Simulation summary

Crystal, Symmetry, System, expt., Theory, Remark, Calculated band gap [eV]
cubic Pd₇Ga, "Fm3̄m, cubic", -, -, PBEsol, -, 0.00
L21 FeCo₂Ge, -, -, -, HSE06, -, 0.00
NaLiGeF6, P312, -, -, PBEsol+D3(BJ), -, 5.83
rhombohedral Nb₂Si₃C₅, "R3m, rhombohedral", -, -, rev-vdW-DF2, -, 0.00
tetragonal Na₄Be₄AsP₃, "I4mm, tetragonal", -, -, LDA (VWN), -, 1.42
rhombohedral Al₅P₂As₂Sb, "R3m, rhombohedral", under an applied pressure of 1.5 GPa, -, HSE06, -, 0.86
tetragonal SrMgPd₆, "P4/mmm, tetragonal", -, -, PBEsol, -, 0.00
tetragonal Ca₂AlNbO₆, "I4/m, tetragonal", constrained to the Sr₂AlNbO₆ lattice, -, HSE06, -, 4.79
Ga3AlN4, P3m1, "+2.4% biaxial strain in the (0001) plane, other dimensions held", "Ga3AlN4 (alloy, P63mc): band gap 3.95 eV (film, 106 nm, 300 K, spectroscopic ellipsometry)", HSE06, -, 3.30
3R-AgInO₂, -, -0.8% isotropic strain within the (112̄0) plane, "unstrained AgInO2 (α, delafossite, R-3m): band gap 1.9 eV", HSE06, -, 1.67
monoclinic Mg₅AsP₇, "Cm, monoclinic", -, -, ωB97X, -, 5.43
Ga3AlP4, R3m, -, -, PBE0, -, 2.90
chalcopyrite AgAlTe₂, -, -0.8% isotropic strain within the (110) plane, "unstrained AgAlTe2 (chalcopyrite, I-42d): band gap 2.27 eV (direct)", PBEsol, -, 1.13
orthorhombic HfNbGe₂, "Imm2, orthorhombic", -, -, HSE06, -, 0.00
delafossite ScCuO₂, "R3̄m, rhombohedral", -3.6% strain applied along the [0001] axis, "unstrained ScCuO2 (3-layer polytype, R-3m): optical gap 3.88 eV (powder, UV-vis absorption spectra)", sX-LDA, -, 3.97
orthorhombic WP₂, "Cmc2₁, orthorhombic", -2% isotropic strain within the (100) plane, "unstrained WP2 (Cmc21): band gap 0 eV (a metal, no gap)", HSEsol+SOC, -, 0.00
Mg3N2, R-3c, "+1% uniaxial strain along [0001], other dimensions held", unstrained Mg3N2 (Ia-3): band gap 2.8 eV, DD-PBE0, -, 2.34
rhombohedral CaAl₄As₄Se, "R3m, rhombohedral", -, -, evGW0@r2SCAN, -, 2.27
rhombohedral TiAs₂S₆, "R3, rhombohedral", +0.75% isotropic strain within the (0001) plane, -, HSE06+D3, -, 2.26
monoclinic La₂PdSn₃, "Cm, monoclinic", -, -, AM05, -, 0.00
rhombohedral PtCu₃, "R3̄m, rhombohedral", -, "PtCu3 (disordered fcc (A1), Fm-3m): band gap 0 eV (metallic, no gap)", HSE06, -, 0.00
tetragonal Ga₇NAs₆, "I4̄m2, tetragonal", -, -, PBEsol, doubtful: the gap is so narrow that the bands may be crossed or inverted, 0.09
full-Heusler Fe₂GaV, -, -, -, HISS, doubtful, 1.61
CdZn3Se2STe, Cm, -, -, PBEsol, -, 0.80